## B19 TiAu martensite, at 10 GPa
LDA+SOC results
remark: doubtful
net magnetic moment μ: 0.2 μB per atom

## C12H24N2S2 [P-1, no. 2]
GW (G0W0@HSE06) results
theoretical bandgap energy: 4.9 eV

## TaNO [C2/m, no. 12]
HSE06 hybrid DFT results
theoretical direct band gap: 3.620 eV
experimental value: smallest direct gap 2.59 eV (powder, optical)

## RbNa2Li3P2 [R-3m, no. 166]
DFT (PBEsol) results
volume: 23 A^3/atom

## KHSe [P21/m, no. 11], on the lattice of RbHSe
PBE0 results
theoretical bandgap energy: 4.2 eV

## U2Rh2In [P4/mbm, no. 127]
r2SCAN meta-GGA results
theoretical bandgap energy: 0.0 eV
experimental value: band gap 0 eV (a metal, no gap)

## HgZn2Cd2STe4 [P1, no. 1]
r2SCAN meta-GGA results
electron band mass: 0.09 m_e

## InAl5AsSb5 [P3m1]
OFR2 results
enthalpy of formation: -0.2 eV per atom

## KAgMnCl6 [P312, no. 149]
r2SCAN meta-GGA results
density: 2.735 g/cc
average nearest-neighbor distance ⟨dNN⟩: 2.433 angstrom
a-axis length: 6.686 angstrom
avg. NN distance at the Ag site (6 neighbors): 2.717 angstrom

## Sn2H2Cl4 [P21/c, no. 14]
HSE06 hybrid DFT results
theoretical direct band gap: 4.395 eV
hole effective mass (harmonic mean over directions): 1.895 m_e

## SrScIr2Ga2 [P-3m1, no. 164]
HSE06 hybrid DFT results
remark: without LO-TO splitting
highest optical phonon frequency at Γ: 268 cm⁻¹

## HfZrS2Se2 [P2/m, no. 10]
rev-vdW-DF2 results
compression modulus: 36 GPa